Computed values

r²SCAN predicts that MoSi [P4/nmm, #129] has a D_calc of 7.380 g/cm^3, an average nearest-neighbor distance of 2.575 Å, a length of lattice vector a of 3.184 Å, a lattice parameter c of 5.508 Å and a mean distance between the silicon site and the 14 closest atoms of 2.793 Å. PBEsol gives ordered Ge0.5Si2.5C [Amm2, #38] (pressurized to 4.5 GPa) a lowest zone-center optical phonon frequency (negative if imaginary) of 68.28 cm^-1. OFR2 gives BaSrCaFeO5 [Imm2] (remark: doubtful: it includes the strain energy of another functional's geometry) a formation enthalpy of -2.45 eV per atom. PBEsol predicts that TiHfSb [I4/mmm, #139] has a mean density of states in a window of roughly ±0.2 eV centred on E_F of 0.980 states/eV per atom, a Voigt–Reuss–Hill shear modulus of 30.05 GPa, an isotropic Young's modulus in the Voigt–Reuss–Hill (VRH) scheme of 82.83 GPa, a C11 of 138.5 GPa, a C12 of 100.9 GPa and a C13 of 83.72 GPa. When Ba0.5Sr0.5TaNO2 (alloy, Pm-3m) is measured, the band gap is 1.95 eV (diffuse reflectance). LDA gives ordered Ba0.5Sr0.5TaNO2 [I4mm, #107] a calculated band gap E_g of 1.16 eV. PET-OMat-S (machine-learned potential) predicts that Mg3Sc4Ti [P4/mmm] (remark: without LO-TO splitting) has an ω_max(Γ) of 248 cm^-1. vdW-DF3-opt1 predicts that ordered ZnSe0.5S0.25Te0.25 [I-42m, #121] has a calculated band gap E_g of 1.20 eV. HSE06 gives ZnMg2 [I4/mcm, #140] (remark: without LO-TO splitting) an ω_max(Γ) of 244 cm^-1. Experiment gives HfGa2 (I41/amd) a volume of 17.36 Å³/atom (diffraction). PET-OMAD-S (machine-learned potential) predicts that HfGa2 [Cmcm, #63] has a volume per atom of 17.4 Å³ per atom. Experimentally, AgP2 (P21/c) has a = 6.217, b = 5.059, c = 7.806 Å (on the paper's own axes). Experimentally, unstrained AgP2 (P21/c) has a density of 5.01 g/cm³. r²SCAN gives silver diphosphide (AgP2) [P2_1/c, #14] ((100)-plane biaxial strain: +1%) a length of lattice vector a of 6.161 Å, a cell parameter along the b axis of 5.135 Å, a lattice parameter c of 7.922 Å, a D_calc of 4.896 g/cm^3, an average nearest-neighbor distance of 2.305 Å and a d_min(P–first shell) of 2.204 Å. r²SCAN predicts that CaMnCr4Se8 [F-43m, #216] (uniaxial strain ε = +1% along [111]) has a maximum spin magnetic moment on a single atom of 4.444 μB, a strain energy E_s of 0.490 meV/atom and a σ_uniaxial (tensile > 0) of 0.683 GPa. SOGGA gives AgPt [P4/nmm] a mean density of states in a window of roughly ±0.2 eV centred on E_F of 0.876 states/eV per atom, a mean magnitude of the group velocity on the Fermi surface of 4.061 10⁵ m/s, a directionally averaged bare plasma frequency of 6.109 eV, a Drude ħω_p (ab-plane component) of 6.822 eV, an intraband plasma energy for polarisation parallel to the c axis of 4.347 eV and a product of resistivity and electron mean free path, averaged over directions of 8.038 10⁻¹⁶ Ω m². HSE06 predicts that ordered Ge0.5Si0.5O2 [I-4, #82] (constrained to the SnSiO4 lattice) has a calculated band gap E_g of 6.21 eV. Experimentally, unstrained PbS (Fm-3m) has a highest zone-centre phonon of 65 cm⁻¹ (at 300 K). r²SCAN gives B1 lead(II) sulfide ((111)-plane biaxial strain: +2%) (remark: without LO-TO splitting) an ω_max(Γ) of 48 cm^-1. r2SCAN+D3(BJ) gives RaP2O6 [P-31m] a volume per atom of 12.1 Å³ per atom. PBEsol predicts that Zr2Sn [Cmmm, #65] has a volume per atom of 21.5 Å³ per atom. PET-MAD-S 1.6 (machine-learned potential) gives ordered Cd0.8Zn0.2S0.4Te0.6 [R3m, #160] a volume per atom of 29.7 Å³ per atom. HSE06 gives Nb5VAl2 [I4/mmm, #139] a bulk modulus B_0 of 166 GPa. r²SCAN gives KTlCu2Br2Cl2 [C2, #5] a calculated band gap E_g of 2.73 eV. PET-MAD-S 1.6 (machine-learned potential) gives IrPdCuGa [F-43m, #216] ((001)-plane biaxial strain: +2%) a volume per atom of 13.5 Å³ per atom. r²SCAN predicts that RaS2 [C2/c, #15] has a static k value of 9.1. r²SCAN gives MoCoSi [P-62m] a volume per atom of 12.4 Å³ per atom. PBEsol gives L12 Pt3In a mean density of states in a window of roughly ±0.4 eV centred on E_F of 0.675 states/eV per atom and a highest Γ-point phonon frequency of the simulation cell of 193.6 cm^-1. As measured, unstrained Au5Sn (R32) has a volume of 17.88 Å³/atom (diffraction). HISS predicts that Au5Sn [R32, #155] (uniaxial strain ε = +1.5% along [0001]) has a volume per atom of 18.4 Å³ per atom.